DFT (PBEsol) run on TaNi4 (R-3m) finished: transverse wave speed cT in a polycrystalline solid = 2.441 km s⁻¹, Debye characteristic temperature from elastic data = 355.7 K
DFT (r2SCAN) run on intermetallic IrCo4Ni3 (P3m1) finished: transverse wave speed cT in a polycrystalline solid = 3.116 km s⁻¹, Debye characteristic temperature from elastic data = 460.9 K
DFT (PBEsol) run on intermetallic Hf2CoAl3 (P63/mmc) finished: transverse wave speed cT in a polycrystalline solid = 3.291 km s⁻¹, Debye characteristic temperature from elastic data = 432.3 K
Stillinger-Weber (force field) run on ordered Hg0.75Zn0.25Te (Pc) finished: transverse wave speed cT in a polycrystalline solid = 1.446 km s⁻¹, Debye characteristic temperature from elastic data = 151.9 K
PET-OMat-S (machine-learned potential) run on Ag2HgSnS2Se2 (Cm) finished: transverse wave speed cT in a polycrystalline solid = 1.584 km s⁻¹, Debye characteristic temperature from elastic data = 176.6 K
PET-OMat-S (machine-learned potential) run on magnesium gallium telluride (MgGa2Te4) (Aem2) finished: transverse wave speed cT in a polycrystalline solid = 1.748 km s⁻¹, Debye characteristic temperature from elastic data = 179.6 K
DFT (PBEsol) run on magnesium nickel oxide (MgNiO2) (Pmmm) finished: transverse wave speed cT in a polycrystalline solid = 4.520 km s⁻¹, Debye characteristic temperature from elastic data = 719.7 K
DFT (PBEsol) run on intermetallic W2CoPt2Ni (P4mm), in the unit cell of Fe2CoPt2Ni finished: transverse wave speed cT in a polycrystalline solid = 3.040 km s⁻¹, Debye characteristic temperature from elastic data = 436.5 K
MACE-MPA-0 (machine-learned potential) run on MgLaIrGe2 (F222), F222 order finished: transverse wave speed cT in a polycrystalline solid = 2.392 km s⁻¹, Debye characteristic temperature from elastic data = 292.0 K
hybrid DFT (HSE06) run on strontium silver arsenide (SrAgAs) (I41md) finished: transverse wave speed cT in a polycrystalline solid = 2.040 km s⁻¹, Debye characteristic temperature from elastic data = 229.9 K [observed: SrAgAs (P63/mmc): Debye temperature = 220 K (single crystal, calorimetric, low-temperature Cp/T fit with T^3 and T^5 terms)]
DFT (PBEsol) run on intermetallic Ta3RhFe2Al3 (P-62m), in the unit cell of Hf3RhFe2Al3 finished: transverse wave speed cT in a polycrystalline solid = 2.460 km s⁻¹, Debye characteristic temperature from elastic data = 328.8 K
DFT (r2SCAN) run on intermetallic YCo (Cmcm) finished: transverse wave speed cT in a polycrystalline solid = 2.038 km s⁻¹, Debye characteristic temperature from elastic data = 250.8 K
PET-MAD-S 1.6+D3(BJ) (machine-learned potential) run on ZnSnCl6 (P-3) finished: transverse wave speed cT in a polycrystalline solid = 1.414 km s⁻¹, Debye characteristic temperature from elastic data = 165.1 K
hybrid DFT (HSE06) run on intermetallic VCrPt6 (P4/mmm) finished: transverse wave speed cT in a polycrystalline solid = 2.263 km s⁻¹, Debye characteristic temperature from elastic data = 306.8 K
PET-OMat-S (machine-learned potential) run on MgLi2SiS4 (Aem2) finished: transverse wave speed cT in a polycrystalline solid = 2.673 km s⁻¹, Debye characteristic temperature from elastic data = 322.3 K
PET-OMat-S (machine-learned potential) run on lanthanum bismuth telluride (La2BiTe) (Cmme) finished: transverse wave speed cT in a polycrystalline solid = 1.781 km s⁻¹, Debye characteristic temperature from elastic data = 180.1 K
DFT (PBEsol) run on IrPTe (P21/c) finished: transverse wave speed cT in a polycrystalline solid = 3.013 km s⁻¹, Debye characteristic temperature from elastic data = 373.6 K
DFT (PBEsol) run on CsKCa2Sb2 (P4mm) finished: transverse wave speed cT in a polycrystalline solid = 1.567 km s⁻¹, Debye characteristic temperature from elastic data = 152.3 K
PET-MAD-S 1.6 (machine-learned potential) run on BaSrMg2Ag2 (Cmmm) finished: transverse wave speed cT in a polycrystalline solid = 1.786 km s⁻¹, Debye characteristic temperature from elastic data = 191.5 K
PET-OMAD-S+D3(BJ) (machine-learned potential) run on AgCdGaTe3 (Cm), Cm order with 57% unlike pairs finished: transverse wave speed cT in a polycrystalline solid = 1.572 km s⁻¹, Debye characteristic temperature from elastic data = 169.1 K
DFT (LDA) run on indium aluminum antimonide (InAl2Sb3) (Imm2) finished: transverse wave speed cT in a polycrystalline solid = 2.418 km s⁻¹, Debye characteristic temperature from elastic data = 257.8 K
DFT (r2SCAN) run on intermetallic VPd6In (P4/mmm) finished: transverse wave speed cT in a polycrystalline solid = 2.436 km s⁻¹, Debye characteristic temperature from elastic data = 328.1 K
DFT (r2SCAN) run on Cd3Mg2Se4Te (Imm2) finished: transverse wave speed cT in a polycrystalline solid = 1.829 km s⁻¹, Debye characteristic temperature from elastic data = 199.4 K
DFT (r2SCAN) run on PtCo4Ni3 (P3m1) finished: transverse wave speed cT in a polycrystalline solid = 2.933 km s⁻¹, Debye characteristic temperature from elastic data = 433.0 K
r²SCAN+rVV10 run on vanadium telluride (VTe2) (Pa-3) finished: transverse wave speed cT in a polycrystalline solid = 2.596 km s⁻¹, Debye characteristic temperature from elastic data = 289.6 K
DFT (r2SCAN) run on intermetallic MoCo7 (P-6m2) (remark: doubtful) finished: transverse wave speed cT in a polycrystalline solid = 2.976 km s⁻¹, Debye characteristic temperature from elastic data = 444.4 K
DFT (PBEsol) run on intermetallic Co3Sn4 (R-3m) finished: transverse wave speed cT in a polycrystalline solid = 2.026 km s⁻¹, Debye characteristic temperature from elastic data = 265.8 K
hybrid DFT (HSE06) run on intermetallic Gd2Ag2In (P4/mbm) finished: transverse wave speed cT in a polycrystalline solid = 1.833 km s⁻¹, Debye characteristic temperature from elastic data = 209.1 K
DFT (r2SCAN) run on Mg3MnN2O (P4/mmm) finished: transverse wave speed cT in a polycrystalline solid = 5.054 km s⁻¹, Debye characteristic temperature from elastic data = 749.4 K
DFT (PBEsol) run on ordered In0.25Sc0.75N (Imm2) finished: transverse wave speed cT in a polycrystalline solid = 3.700 km s⁻¹, Debye characteristic temperature from elastic data = 518.0 K
DFT (PBEsol) run on KTlCdSnTe4 (I222) finished: transverse wave speed cT in a polycrystalline solid = 1.456 km s⁻¹, Debye characteristic temperature from elastic data = 151.7 K
DFT (PBEsol) run on intermetallic MgMnCo2 (R-3m) (remark: doubtful) finished: transverse wave speed cT in a polycrystalline solid = 3.207 km s⁻¹, Debye characteristic temperature from elastic data = 467.8 K